Computed values

Formula  Space group  Case  Functional  Remark  Result  expt.
α-GeSe  Pnma  -  LDA  -  volume 21.8 A^3/atom  volume 22.91 Å³/atom (diffraction)
rock-salt YBi  Fm-3m  -  PBEsol  -  mass per unit volume 8.156 g/cc; average nearest-neighbour interatomic distance 3.118 Å; unit cell dimension a 6.237 Å; mean distance between the bismuth site and the 6 closest atoms 3.118 Å  a = 6.256 Å (NaCl type)
Gd₃CeO₄  Amm2  pressurized to 5 GPa  PBE  -  calculated E_gap 0.00 eV  -
LaAgOS  P3m1  under uniaxial strain of +2.4% in the [11̄00] direction  PET-OMAD-S (machine-learned potential)  -  volume 21.4 A^3/atom  unstrained LaAgOS (P4/nmm): volume 18.74 Å³/atom (diffraction)
Na5NiSO2  P4/mmm  +2% biaxial strain in the (100) plane  MACE-MPA-0 (machine-learned potential)  -  energy difference ΔE with respect to the unstrained lattice 3.701 meV atom⁻¹; average in-plane stress (tensile positive) 1.437 GPa  -
ordered Cd₀.₅Zn₀.₅S  P3m1  -1.5% isotropic strain within the (0001) plane  PBE  -  calculated E_gap 1.24 eV  -
ScZn2Te3H  P-6m2  on the lattice of ScZn2Te3F  HSE06  -  calculated E_gap 0.00 eV  -
MoBiF  P6̄m2  -  LDA  doubtful: it includes the strain energy of another functional's geometry  enthalpy of formation -0.35 eV per atom  -
ordered In₀.₅Ga₀.₅P₀.₅As₀.₅  R3m  +3.6% isotropic strain within the (0001) plane  r2SCAN  -  volume 25.6 A^3/atom  -
AuAg2Sn  P-6m2  -  PBEsol  -  mean density of states in a window of roughly ±0.2 eV centred on E_F 0.428 states/eV per atom; average electron speed at the Fermi level 9.589 10⁵ m/s  -
LaAlS₃  I4̄m2  using the LaAlSe₃ cell parameters  PET-OMat-S+D3(BJ) (machine-learned potential)  -  incompressibility 35 GPa  -
TiSiC₂  R3m  -  PBEsol  -  mass per unit volume 3.577 g/cc; average nearest-neighbour interatomic distance 1.928 Å; unit cell dimension a 3.169 Å; unit-cell parameter c 16.00 Å; mean distance between the titanium site and the 4 closest atoms 2.012 Å  -
Ag₂MnSi  Fm3̄m  -  PBEsol  -  mass per unit volume 8.045 g/cc; average nearest-neighbour interatomic distance 2.716 Å; unit cell dimension a 6.271 Å; mean distance between the silver site and the 8 closest atoms 2.716 Å  -
GeZn2PSb  P4mm  at 1.5 GPa  PBE  -  unit cell dimension a 3.928 Å; unit-cell parameter c 7.072 Å; mass per unit volume 5.420 g/cc; average nearest-neighbour interatomic distance 2.671 Å; shortest bond length from Zn to its first coordination sphere 2.603 Å; distance from Zn to its farthest first-shell neighbor 2.984 Å  -
ordered Hf₀.₅Zr₀.₅O₂  Pban  -1% isotropic strain within the (100) plane  PBE  -  energy difference ΔE with respect to the unstrained lattice 2.977 meV atom⁻¹; average in-plane stress (tensile positive) -4.004 GPa  -
CuZn₅O₆  Cm  -  PBE  doubtful  mean density of states in a window of roughly ±0.4 eV centred on E_F 0.261 states/eV per atom; DOS spin polarization near E_F -63.43 %  -
Sn₆S₃Se₂Te  P2/m  -  PET-OMat-S (machine-learned potential)  -  incompressibility 49 GPa  -
Mn2NiAuPb2  R3m  -  PBE  -  enthalpy of formation 0.17 eV per atom  -
MgZnSe2  P3m1  -  HSE06@PBE  -  calculated lowest direct bandgap 2.471 eV  -
AlGa3AsP3  R3m  -  PBEsol  -  enthalpy of formation -0.41 eV per atom  -
CuCrWS4  P2/m  -  MACE-MPA-0 (machine-learned potential)  -  volume 20.1 A^3/atom  -
AgCuIn  I4mm  -  PBE  -  volume 17.6 A^3/atom  -
chalcopyrite CuGaSe2  I-42d  +0.5% uniaxial strain along [001]  PBEsol  -  min. optical phonon freq. at Γ (imag. as negative) 63.66 1/cm  -
HgBr  I4/mmm  -  HSE06@PBE  -  calculated E_gap 2.71 eV  -